First-principles data

SevenNet-0 (machine-learned potential) gives FeIrSi8 (Cmmm) a formation energy per atom of -0.28 eV per atom. r2SCAN predicts that the francium potassium yttrium iodide Fr2KYI6 (Fm-3m) (remark: doubtful) has a hole effective mass (harmonic mean over directions) of 1.311 m_0. r2SCAN gives the indium vanadium oxide InVO4 (Pnc2) a calculated minimum direct band gap of 2.688 eV. MACE-MPA-0+D3(BJ) (machine-learned potential) gives bcc SF6 (Im-3m) (at 2 GPa) a lowest zone-center optical phonon frequency (negative if imaginary) of -57.90 cm^-1. HSE06+D3(BJ) gives AuSbS2 (Pnma) a lowest zone-center optical phonon frequency (negative if imaginary) of -29.90 cm^-1. r2SCAN gives PtNiCuAl3 (P3m1) a density of electronic states g(E) within roughly 0.2 eV on either side of the Fermi level of 0.238 states/eV per atom, an unscreened plasma energy averaged over polarisation directions of 6.077 eV, an unscreened plasma energy in the basal plane of 6.492 eV, a c-axis unscreened plasma energy of 5.150 eV, a ρ × λ (directional average) of 12.24 10⁻¹⁶ Ω m² and an in-plane ρλ product of 10.81 10⁻¹⁶ Ω m². r2SCAN predicts that Zr2TaRu6Al3 (Cmmm) (on the lattice of Zr2TaRu6In3) (remark: without LO-TO splitting) has a highest Γ-point phonon frequency of 298 cm^-1. PBEsol gives ordered Ge0.625Si0.375 (Cm) (+2% biaxial strain in the (010) plane) a lowest zone-center optical phonon frequency (negative if imaginary) of 69.25 cm^-1. PBEsol predicts that AlBP2 (Pmn21) has a volume of 15.5 Å³ per atom. Experimentally, BP (F-43m) has a smallest direct gap of 4.25 eV (film, photo- and electroreflectance). HSE06 predicts that wurtzite BP (P63mc) (-1.6% uniaxial strain along [0001]) has a calculated minimum direct band gap of 3.557 eV. optB88-vdW predicts that the lanthanum selenide LaSe2 (Immm) (+0.75% biaxial strain in the (010) plane) has a volume of 30.0 Å³ per atom. PBEsol gives Ti2NbZn (Fm-3m) a volume of 15.8 Å³ per atom.